Within DFT (LDA), a 2D form of ordered SnS₁.₅Se₀.₅ is found to have a CBM depth below vacuum of 5.39 eV.
The (010) facet of Mg₂Zn₄S₃Te₃ (Cm) (6.2 Å thick film) was studied in HSE06@PBE, where its CBM depth below vacuum equals 3.12 eV.
The (100) facet of Pb₂Be₂MgS₅ (C2/m) (12.9 Å thick film) was studied in HSE06@PBE, where its CBM depth below vacuum equals 4.41 eV.
The (112̄0) facet of Si₄C (R3m) (3.5 Å thick film) was studied in DFT (r2SCAN), where its CBM depth below vacuum equals 4.42 eV.
In the lab, InP (F-43m) shows an electron affinity of 4.4 eV (300 K). Within DFT (PBE), the (112̄0) facet of WZ InP (8.4 Å thick film) is found to have a CBM depth below vacuum of 3.96 eV.
Measurements on AlN (wurtzite, P63mc) find an electron affinity of 1.9 eV (298 K). Within DFT (PBE), the (101̄0) facet of w-AlN (13.5 Å thick film) is found to have a CBM depth below vacuum of 2.95 eV.
Within HSEsol, a 2D form of ordered Hf₀.₅Zr₀.₅Se₀.₅S₂.₅ is found to have a CBM depth below vacuum of 4.58 eV.
When MgO (Fm-3m) is measured, the electron affinity is 0.85 eV. The (001) facet of B1 MgO (8.5 Å thick film) was studied in DFT (PBE), where its CBM depth below vacuum equals 1.71 eV.
As measured, SiO2 (amorphous) has an electron affinity of 0.9 eV (300 K, approximate). Within vdW-DF-cx, the (001) facet of alpha-cristobalite SiO₂ (P4₁2₁2) (5.3 Å thick film) is found to have a CBM depth below vacuum of 4.82 eV.
A 2D form of ordered MoS₀.₅Se₁.₅ (P2₁/m) (layer count 1) was studied in vdW-DF (remark: doubtful), where its CBM depth below vacuum equals 3.88 eV.
Within DFT (PBEsol), the (010) facet of La₂OS₂ (Pnma) (4.1 Å thick film) is found to have a CBM depth below vacuum of 2.58 eV.
The (010) surface of beta-Ga2Se3 (Cc) (18.0 Å film) was studied in HSE06@PBE, where its CBM depth below vacuum equals 3.99 eV.
Within rev-vdW-DF2, a sheet of WMoO6 (Pm) (2 layers) (remark: doubtful) is found to have a CBM depth below vacuum of 7.21 eV.
The (112̄0) facet of InGaAlAs₃ (P3m1) (6.2 Å thick film) was studied in DFT (PBE), where its CBM depth below vacuum equals 4.67 eV.
A sheet of Al2TeS was studied in HSEsol (remark: doubtful), where its CBM depth below vacuum equals 3.67 eV.
In the lab, the (100) surface of Ga2O3 (C2/m) shows an electron affinity of 4 eV (single crystal, (100) face, photoemission spectroscopy). Within HSE06@PBE, the (100) facet of monoclinic Ga₂O₃ (6.0 Å thick film) is found to have a CBM depth below vacuum of 4.45 eV.
Within DFT (PBEsol), the (11-20) surface of MgCdSSe (P3m1) (4.2 Å film) is found to have a CBM depth below vacuum of 3.59 eV.
Within DFT (PBE), the (100) facet of Sr₄CuCoN₄ (C2/m) (12.4 Å thick film) is found to have a CBM depth below vacuum of 1.18 eV.
Within PBEsol+D3(BJ), a (110) film of KCl (about 9 Å thick) is found to have a CBM depth below vacuum of 1.38 eV.
Within hybrid DFT (HSE06), a 2D form of Bi₃Sb₃Se₈S is found to have a CBM depth below vacuum of 4.88 eV.
Within revPBE+D3(BJ), the (010) facet of ordered Mg₀.₅Zn₀.₅O (Pmmn) (8.5 Å thick film) is found to have a CBM depth below vacuum of 2.73 eV.
Experiment gives InN (P63mc) an electron affinity of 5.8 eV (approximate value). The (110) surface of InN (F-43m) (8.8 Å film) was studied in DFT (PBEsol), where its CBM depth below vacuum equals 4.80 eV.
Within DFT (PBE), the (110) facet of ordered Sc₀.₅Al₀.₅N (P4/mmm) (4.3 Å thick film) is found to have a CBM depth below vacuum of 2.42 eV.
Within DFT (PBE), the (0001) facet of alpha-quartz GeO₂ (P3₂21) (5.7 Å thick film) is found to have a CBM depth below vacuum of 5.96 eV.
Within vdW-DF-cx, the (010) facet of CdSb (Pbca) (4.1 Å thick film) is found to have a CBM depth below vacuum of 3.47 eV.
The (112̄0) facet of Pb₄GeSeTe₄ (R3m) (6.6 Å thick film) was studied in DFT (PBEsol), where its CBM depth below vacuum equals 4.15 eV.
Within r2SCAN+rVV10, a 2D form of Hf₂TiSe₆ (C2/m) (2 ML) is found to have a CBM depth below vacuum of 5.40 eV.
Within DFT (PBEsol), the (110) facet of ordered InP₀.₅As₀.₅ (I4̄2d) (8.6 Å thick film) is found to have a CBM depth below vacuum of 4.06 eV.
The (11-20) surface of In2NP (P3m1) (7.8 Å film) was studied in DFT (PBE), where its CBM depth below vacuum equals 4.60 eV.
Within DFT (r2SCAN), the (100) surface of SrZnNF (P4/nmm) (3.7 Å film) is found to have a CBM depth below vacuum of 1.87 eV.
A 2D form of InBiBr₆ was studied in DFT (PBEsol), where its CBM depth below vacuum equals 4.16 eV.
Within LAK, a 2D form of BiSb₃Se₃Te₃ (Cm) (layer count 1) (remark: doubtful) is found to have a CBM depth below vacuum of 3.90 eV.